Within r2SCAN+D3(BJ), BiSbTe3 (#11) is found to have a mean atomic volume of 34.0 Å^3/atom. Ta3Nb3C2N (#143) was studied in GGA-PBEsol, where its mean atomic volume equals 13.5 Å^3/atom. Ta2Co (#140) was studied in EAM (force field), where its mean atomic volume equals 15.7 Å^3/atom. Experimentally, it has a volume of 15.49 Å³/atom (diffraction). Within PBE+D3(BJ), zinc-blende CdTe (F-43m) is found to have a mean atomic volume of 34.2 Å^3/atom. In the lab, it shows a volume of 34.01 Å³/atom (diffraction). Cs2SiF6 (#225) was studied in GGA-PBEsol, where its mean atomic volume equals 19.3 Å^3/atom. Measurements on it find a volume of 19.52 Å³/atom (diffraction). ordered Ga0.6Al0.4P (#160) was studied in PET-MAD-S 1.6 (machine-learned potential), where its mean atomic volume equals 20.3 Å^3/atom. ordered Sn0.5Si0.5O2 (#20) was studied in SevenNet-l3i5 (machine-learned potential), where its mean atomic volume equals 17.5 Å^3/atom. MgCd2PAs (P3m1) was studied in PET-OMat-S (machine-learned potential), where its mean atomic volume equals 21.9 Å^3/atom. Cs2Pb2IBr5 (#139) was studied in r²SCAN, where its mean atomic volume equals 43.3 Å^3/atom. Within revPBE+D3, perovskite CsCdF3 is found to have a mean atomic volume of 19.5 Å^3/atom. Within RPBE, zinc-blende HgSe is found to have a mean atomic volume of 32.1 Å^3/atom. Experimentally, it has a volume of 28.07 Å³/atom (diffraction). Ga2AlSb2As (#8) was studied in GGA-PBEsol, where its mean atomic volume equals 26.7 Å^3/atom. Within PET-OMat-S (machine-learned potential), Zr4PtPd3Ge4 (#6) is found to have a mean atomic volume of 17.4 Å^3/atom. B2 LiMg (Pm-3m) was studied in LDA, where its mean atomic volume equals 18.9 Å^3/atom. AlIn2Ga3Sb6 (#157) was studied in MACE-MPA-0 (machine-learned potential), where its mean atomic volume equals 31.8 Å^3/atom. Mg3P2 (#224) was studied in GGA-PBEsol, where its mean atomic volume equals 21.4 Å^3/atom. In experiments on it, the volume is 20.75 Å³/atom (diffraction).